Computed values

formula, symmetry, system, theory, remark, result, lab value
(100)-oriented Ga2Al3P2As3 surface, Imm2, 6.0 Å thick film, GGA-PBEsol, doubtful: it includes the strain energy of another functional's geometry, surface formation energy 0.9 J/m^2, -
Li9Ge4, P63/mmc, -, PW91, -, ΔEf -0.4 eV atom⁻¹, -
Ti2GeO6, C2, -, SevenNet-l3i5+D3(BJ) (machine-learned potential), -, ΔEf -2.5 eV atom⁻¹, -
TaWSe4, C2/m, "sheet, 2 layers", PBE+D3(BJ), -, electronic DOS in a window of about ±0.2 eV centered on the Fermi energy 0.552 states/eV per atom, -
cesium superoxide (CsO2), I4/mmm, "neutral interstitial O (O(i)), 24-atom supercell at -2% equibiaxial strain parallel to (001), Cs-rich growth conditions", r2SCAN+SOC, doubtful: it includes the strain energy of another functional's geometry, formation energy 1.5 eV, -
KLaNb2O6, P4/mmm, -, SevenNet-0 (machine-learned potential), -, volume 14 Å³/atom, -
InGa2SbAs2, P3m1, "(11-20) surface, 6.4 Å film", GGA-PBE, -, mean nearest-neighbour distance 2.541 Å; slab thickness between the outermost nuclei 4.965 Å; min. internuclear distance 2.451 Å, -
Nb3MoCN2, I4mm, -, GGA-PBEsol, -, electronic DOS in a window of about ±0.4 eV centered on the Fermi energy 0.516 states/eV per atom, -
iron monoaluminide (FeAl), R-3m, -, EAM (force field), -, volume 13 Å³/atom, FeAl (Pm-3m): volume 12.32 Å³/atom (diffraction)
hafnium titanate (HfTiO4), C2, "(100) surface plane, 7.3 Å thick film", GGA-PBE, -, IP 7.7 eV, -
NbWSe4, Pmmn, "neutral vacancy on the Nb sublattice (V(Nb)), 24-atom host supercell, chemical potentials taken from the elemental phases", r2SCAN+rVV10, doubtful: it includes the strain energy of another functional's geometry, formation energy 5.3 eV, -
(010)-oriented Ta2Nb2CN3 surface, C2/m, 4.5 Å thick film, GGA-PBEsol, -, mean nearest-neighbour distance 2.024 Å; slab thickness between the outermost nuclei 2.947 Å; min. internuclear distance 1.980 Å, -
SnSi2C3, Cmc21, -, PBE+D3, -, directionally averaged hole effective mass (harmonic mean) 0.628 m_0, -
SnGeSi4, Imm2, "(010) surface, 18.0 Å film, hydrogen-capped", r2SCAN meta-GGA, -, calculated energy band gap 0.6 eV, -
SnSSe, Cm, "two-dimensional (2D) nanosheet, 1L nanosheet", PBE+D3(BJ), -, calculated min. direct gap 0.940 eV, -
BiSb3S6, Cm, -, GLLB-SC, doubtful, directionally averaged hole effective mass (harmonic mean) 0.816 m_0, -